Simulation summary

1. ordered Cd<sub>0.25</sub>Zn<sub>0.75</sub>S<sub>0.875</sub>Se<sub>0.125</sub> in P3m1: PET-OMAD-S (machine-learned potential) lowest optical phonon at the zone centre (negative if imaginary) 25.29 cm⁻¹
2. ordered Mg<sub>0.5</sub>Zn<sub>0.5</sub>O in P3m1, -2% uniaxial strain along [0001]: DFT (PBE) lowest optical phonon at the zone centre (negative if imaginary) 132.4 cm⁻¹, mean electronic relative permittivity 3.770
3. GaInHgTe<sub>4</sub> in I-4, +0.75% biaxial strain in the (001) plane: PET-OMAD-S (machine-learned potential) lowest optical phonon at the zone centre (negative if imaginary) 40.08 cm⁻¹
4. AlLaSi in I4<sub>1</sub>md, +2% biaxial strain in the (001) plane, other dimensions held: PET-OMat-S (machine-learned potential) lowest optical phonon at the zone centre (negative if imaginary) 96.08 cm⁻¹
5. SiGe2N4 in I-42d, -0.5% biaxial strain in the (001) plane: DFT (PBEsol) lowest optical phonon at the zone centre (negative if imaginary) 167.4 cm⁻¹, mean electronic relative permittivity 5.340, long-wavelength refractive index (mean over directions) 2.311, birefringence (extraordinary less ordinary index) 0.002
6. Hg<sub>5</sub>MgS<sub>3</sub>Se<sub>3</sub> in Pm: MACE-MPA-0 (machine-learned potential) lowest optical phonon at the zone centre (negative if imaginary) 18.51 cm⁻¹
7. Ni<sub>5</sub>B in I4/mmm: PET-OMat-S (machine-learned potential) lowest optical phonon at the zone centre (negative if imaginary) 24.91 cm⁻¹
8. SnAl<sub>2</sub>PbO<sub>6</sub> in P4/mmm: PET-OMat-S (machine-learned potential) lowest optical phonon at the zone centre (negative if imaginary) -189.5 cm⁻¹
9. ZrCdMgGeO<sub>6</sub> in R3: SevenNet-0 (machine-learned potential) lowest optical phonon at the zone centre (negative if imaginary) 91.99 cm⁻¹
10. ordered TiGa<sub>0.5</sub>Al<sub>0.5</sub> in P4/mmm, +0.75% biaxial strain in the (001) plane: MACE-MPA-0 (machine-learned potential) lowest optical phonon at the zone centre (negative if imaginary) 143.4 cm⁻¹
11. ordered ZnTe<sub>0.25</sub>Se<sub>0.5</sub>S<sub>0.25</sub> in P-42m: DFT (PBEsol) lowest optical phonon at the zone centre (negative if imaginary) 67.74 cm⁻¹
12. BeSeO4 in I-4: LAK lowest optical phonon at the zone centre (negative if imaginary) 180.7 cm⁻¹
13. SnAl<sub>3</sub> in Pm-3n, on the lattice of Zr3Sn: DFT (PBE) lowest optical phonon at the zone centre (negative if imaginary) -52.35 cm⁻¹
14. 4H-Cu in P63/mmc, +1% uniaxial strain along [11-20]: DFT (PBEsol) lowest optical phonon at the zone centre (negative if imaginary) 77.76 cm⁻¹
15. Al<sub>2</sub>ScN<sub>3</sub> in P3m1: CHGNet 0.3.0+D3(BJ) (machine-learned potential) lowest optical phonon at the zone centre (negative if imaginary) 108.8 cm⁻¹
16. ZrSeTe in P6<sub>3</sub>mc: rev-vdW-DF2 lowest optical phonon at the zone centre (negative if imaginary) 16.16 cm⁻¹
17. wurtzite InN in P63mc, -2.25% biaxial strain in the (0001) plane, other dimensions held: DFT (PBE) lowest optical phonon at the zone centre (negative if imaginary) 79.00 cm⁻¹
18. ordered Si<sub>0.5</sub>Ge<sub>0.5</sub> in Pmma, -1.2% biaxial strain in the (100) plane: DFT (PBEsol) lowest optical phonon at the zone centre (negative if imaginary) 88.88 cm⁻¹
19. B2 CoGa in Pm-3m, -3.6% uniaxial strain along [110], other dimensions held: DFT (PBE) lowest optical phonon at the zone centre (negative if imaginary) 223.9 cm⁻¹
20. GaIn<sub>2</sub>NAs<sub>2</sub> in P3m1: DFT (PBE) lowest optical phonon at the zone centre (negative if imaginary) 27.26 cm⁻¹
21. half-Heusler FeTaSb: DFT (PBEsol) lowest optical phonon at the zone centre (negative if imaginary) 184.6 cm⁻¹
22. LiPdSn2 in Fm-3m: MACE-MPA-0 (machine-learned potential) lowest optical phonon at the zone centre (negative if imaginary) 56.30 cm⁻¹
23. ordered Sn<sub>0.25</sub>Si<sub>0.75</sub>O<sub>2</sub> in P2/m, -1.5% uniaxial strain along [001]: DFT (PBEsol) lowest optical phonon at the zone centre (negative if imaginary) 167.8 cm⁻¹, mean electronic relative permittivity 3.764, long-wavelength refractive index (mean over directions) 1.940
24. Ga3AlAs3Sb in Pmm2: DFT-LDA lowest optical phonon at the zone centre (negative if imaginary) 54.82 cm⁻¹
25. CuPdCoFe<sub>3</sub> in Amm2: EAM (force field) lowest optical phonon at the zone centre (negative if imaginary) 134.4 cm⁻¹
26. CdMgPI in P3m1, +1% biaxial strain in the (0001) plane: PBEsol+D3(BJ) lowest optical phonon at the zone centre (negative if imaginary) 30.75 cm⁻¹
27. Ga<sub>2</sub>LiAs<sub>2</sub> in Cmmm: PET-OMAD-S (machine-learned potential) lowest optical phonon at the zone centre (negative if imaginary) -196.9 cm⁻¹
28. chalcopyrite cadmium silicon arsenide, +4.5% biaxial strain in the (001) plane, other dimensions held: PET-OMat-S+D3(BJ) (machine-learned potential) lowest optical phonon at the zone centre (negative if imaginary) 46.52 cm⁻¹
29. PbZrSr<sub>2</sub>O<sub>6</sub> in P4/mmm, on the lattice of Ba2ZrPbO6: DFT (PBE) lowest optical phonon at the zone centre (negative if imaginary) -159.5 cm⁻¹
30. SnZrBa<sub>2</sub>O<sub>6</sub> in P4/mmm: DFT (PBEsol) lowest optical phonon at the zone centre (negative if imaginary) 82.32 cm⁻¹, mean electronic relative permittivity 4.701, long-wavelength refractive index (mean over directions) 2.168, birefringence (extraordinary less ordinary index) -0.006
31. Ru<sub>2</sub>Cu<sub>3</sub>NaS<sub>6</sub> in C2/m: PET-OMat-S (machine-learned potential) lowest optical phonon at the zone centre (negative if imaginary) -30.84 cm⁻¹
32. LuF3 in Pm-3m: DFT (PBE) lowest optical phonon at the zone centre (negative if imaginary) 110.4 cm⁻¹, mean electronic relative permittivity 1.959, long-wavelength refractive index (mean over directions) 1.400, birefringence (extraordinary less ordinary index) 0.000 [observed: LuF3 (Pnma): electronic permittivity 2.453 (along c, 295 K, polarized infrared reflectance), refractive index 1.525 (at 589 nm, only one index listed)]